DFT results

1. SrIr4B4 (P42/n), (310) surface: r²SCAN work function 4.37 eV
2. Fe2Ni (P-3m1), (10-10) surface: r²SCAN work function 4.43 eV
3. Y12Ni6Pb (Im-3), (111) surface, ISPIN = 1: GGA-PBEsol work function 3.30 eV
4. MgCu2-type SrAl2, (211) surface: r²SCAN work function 3.26 eV
5. Mo3Ir (Pm-3n), (211) surface: LDA work function 4.79 eV
6. Zr5NiSb3 (P6_3/mcm), (11-20) surface, ISPIN = 1: r²SCAN work function 4.04 eV
7. LuNi4As2 (P42/mnm), (210) surface, no spin: r²SCAN work function 3.89 eV
8. Co2Ga3 (P-3m1), (02-21) surface: r²SCAN work function 4.39 eV
9. Ti3Ge (I-4), (110) surface: r²SCAN work function 3.74 eV
10. Li3CaGa2 (C2/m), (100) surface: r²SCAN work function 2.80 eV
11. SmCuP2 (I4/mmm), (103) surface: r²SCAN work function 3.61 eV
12. Mg9Si5 (P6_3/m), (11-23) surface: r²SCAN work function 3.95 eV
13. YPt2Si (Pnma), (110) surface: r²SCAN work function 4.09 eV
14. FeCo2B (Pnma), (110) surface: r²SCAN work function 4.87 eV
15. Fe6Zn (R-3m), (02-27) surface: r²SCAN work function 3.77 eV
16. Mn3Pd7 (C2/m), (20-1) surface: r²SCAN work function 4.58 eV
17. bcc Ta, (100) surface: r²SCAN work function 3.77 eV; vs measured: work function = 4.1 eV (single crystal, (100) face, value recommended in a review of measurements)
18. Fe3Ir2 (C2/m), (001) surface: r²SCAN work function 4.26 eV
19. Mn2Pd3Sn (C2/m), (101) surface: r²SCAN work function 4.16 eV
20. Li2Ta3N5 (C2/m), (102) surface: r²SCAN work function 2.97 eV
21. MgPdAu4 (C2/m), (13-1) surface: r²SCAN work function 4.77 eV
22. GdMgSn (I4/mmm), (001) surface: r²SCAN work function 3.09 eV
23. CuAuSn (I4/mmm), (001) surface: r²SCAN work function 4.61 eV
24. ZrMoN2 (Pnma), (011) surface: r²SCAN work function 2.68 eV